Simulation summary

We ran DFT-PBEsol on Zn3CdTa2N6 (C2) and found that its V/N is 11.9 Å³/atom.
When LaAg2Al2 (Fmmm) is calculated with DFT (r2SCAN), the V/N is 21.5 Å³/atom.
We ran DFT (r2SCAN) on Al4 Ti2 Y1 (I4/mmm) and found that its V/N is 18.3 Å³/atom.
We ran r2SCAN+D3(BJ) on SnWMoS6 (Cm) and found that its V/N is 19.7 Å³/atom.
When Hf5 O6 Zr1 (P-6) is calculated with DFT (r2SCAN), the V/N is 12.5 Å³/atom.
We ran DFT-PBEsol on Al2 Ni1 Y1 (Cmmm) and found that its V/N is 18.0 Å³/atom.
When Sc2IrRhPt2Zn2 (P-4m2) is calculated with DFT-PBEsol, the V/N is 14.9 Å³/atom.
When LaY3Au2 (P4/mmm) is calculated with DFT-PBEsol, the V/N is 25.9 Å³/atom.
We ran DFT (r2SCAN) on Hf4 S1 Se1 (Amm2) and found that its V/N is 20.1 Å³/atom.
When Ge2 Nb1 Ru3 (P4/mmm) is calculated with PET-OMAD-S (machine-learned potential), the V/N is 14.1 Å³/atom.
We ran PET-OMAD-S (machine-learned potential) on Pb2 Sn2 Te5 Zn1 (Cm) and found that its V/N is 32.0 Å³/atom.
We ran SCAN on Ge1 H12 Si1 Sr2 (R-3m) and found that its V/N is 9.9 Å³/atom.
We ran DFT-PBEsol on Ag4 Cu1 Ni4 (C2/m) and found that its V/N is 13.3 Å³/atom.
When Ga1 Mg1 Zn2 (P-1) is calculated with hybrid DFT (HSE06), the V/N is 17.3 Å³/atom.
We ran DFT (r2SCAN) on Cr1 P8 Ti1 (C2) (remark: doubtful) and found that its V/N is 16.3 Å³/atom.
When Al1 Ca4 Zn2 (R-3m) is calculated with PET-MAD-S 1.6 (machine-learned potential), the V/N is 28.2 Å³/atom.
When FeSi2 (P4/mmm) is measured, the volume is 12.47 Å³/atom (diffraction). We ran TPSSh on iron disilicide (FeSi2) (P42/mnm) and found that its V/N is 14.3 Å³/atom.
We ran SevenNet-l3i5 (machine-learned potential) on Ni4 Pd1 (I4/m) and found that its V/N is 11.8 Å³/atom.
As measured, TaN (P-6m2) has a volume of 10.78 Å³/atom (diffraction). When WC-type tantalum nitride is calculated with hybrid DFT (HSE06), the V/N is 10.7 Å³/atom.
When Au3 Rh2 Y3 (P-62m) is calculated with DFT (r2SCAN), the V/N is 20.7 Å³/atom.
We ran hybrid DFT (HSE06) on Hf1 Pb2 Pt5 (I4/mmm) and found that its V/N is 18.2 Å³/atom.
When Al5P2Sb3 (Imm2) is calculated with MACE-MPA-0 (machine-learned potential), the V/N is 25.7 Å³/atom.
We ran r2SCAN+rVV10 on Ag2 Cl6 Hf1 (P-31m) and found that its V/N is 25.1 Å³/atom.
We ran DFT-PBEsol on Hg1 Mg1 Te4 Zn2 (Fmm2) and found that its V/N is 30.7 Å³/atom.